tetragonal Mo1 N2 Zr1 (P4/mmm) by DFT-r2SCAN -> bulk modulus K 258 GPa
monoclinic La1 Mo1 O4 (C2/c) by r2SCAN0 -> largest local moment 0.46 Bohr magnetons, saturation magnetization 0.00 T, FM stabilisation energy against the most favourable competing order -3 meV per magnetic atom
monoclinic Br6 Na3 Y1 (P2_1/c) by DFT-r2SCAN -> bulk modulus K 19 GPa
SmVSb3 (Pbcm) by DFT-PBEsol -> bulk modulus K 81 GPa
monoclinic Al1 Ge1 Mn6 (C2/m) by DFT-r2SCAN -> net magnetic moment μ 0.00 Bohr magnetons per atom
monoclinic Ba1 F7 Ga1 Mn1 (C2/c) by r2SCAN+U -> largest local moment 4.24 Bohr magnetons, saturation magnetization 0.00 T, FM stabilisation energy against the most favourable competing order -6 meV per magnetic atom
TaCo2B2 (C2/m), (31-2) surface by DFT-r2SCAN -> specific surface energy 2.70 J/m2
orthorhombic Ge2 La3 Ni2 (Immm) by DFT-r2SCAN -> bulk modulus K 71 GPa
Zr5AlSn3 (P63/mcm), (10-10) surface by DFT-r2SCAN -> E_vac − EF 4.28 eV
orthorhombic Co1 Fe1 P1 (Pnma) by DFT-r2SCAN -> mean atomic volume 10.8 A^3/atom
triclinic Cr7 O24 P6 (P-1) by DFT-HSE06 -> calculated VBM–CBM gap 2.24 eV
cubic Al1 Au2 Mn1 (Fm-3m) by DFT-r2SCAN -> mean atomic volume 16.1 A^3/atom
(112) tetragonal Ge3 Ta5 surface (I4/mcm) by DFT-r2SCAN -> specific surface energy 1.96 J/m2
8H-SiC (P6_3mc) by DFT-r2SCAN -> elastic shear modulus 203 GPa, modulus of elasticity 469 GPa [experiment: SiC (phase not stated): shear modulus 200 GPa (ceramic); SiC (α, P63mc): Young's modulus 420 GPa (ceramic, pressureless sintered, about 96-99% dense, with sintering additives)]
triclinic Ca4 O19 P6 (P-1) by DFT-r2SCAN -> bulk modulus K 69 GPa
orthorhombic La3 N3 O2 Si1 (Fmm2) by the Wannier-Mott model (on r2SCAN's masses and permittivity) (remark: by the Wannier-Mott model) -> calculated exciton binding energy Eb accounted for in the optical band gap 0.18 eV
tetragonal Cd1 Ga2 Ge1 N4 (I-42m) by AFQMC on cohesion (with the RPA's size correction) -> auxiliary-field QMC cohesive energy E_coh 4.157 eV atom⁻¹, ratio of the correlation contribution to the total cohesive energy 51 %
cubic Pt1 Sn1 Te1 (P2_13) by DFT-r2SCAN -> E_f -0.55 eV atom⁻¹
orthorhombic Fe1 Li3 O3 (Pnma) by r2SCAN+U -> largest local moment 3.66 Bohr magnetons, saturation magnetization 0.00 T, FM stabilisation energy against the most favourable competing order -151 meV per magnetic atom
Ca2NI (P63/mmc) by DFT-r2SCAN -> net magnetic moment μ 0.00 Bohr magnetons per atom
(201) monoclinic Ca1 P2 Pd3 surface (C2/m) by DFT-r2SCAN -> E_vac − EF 3.55 eV
α-Zn2V2O7 by DFT-r2SCAN -> mean atomic volume 13.2 A^3/atom [experiment: Zn2V2O7 (C2/m): volume 12.71 Å³/atom (diffraction)]
tetragonal Bi1 Hf2 (I4/mmm) by r2SCAN+D4 -> net magnetic moment μ 0.00 Bohr magnetons per atom
CuCdGaS3 (I-42d) by r2SCAN+rVV10 -> elastic shear modulus 27 GPa, modulus of elasticity 73 GPa